NaBaCr2F9 (P21/c): calculated and measured properties

Volume
- lab: 13.15 Å³/atom (diffraction)
- calculated, r2SCAN+U: 13.13 Å³/atom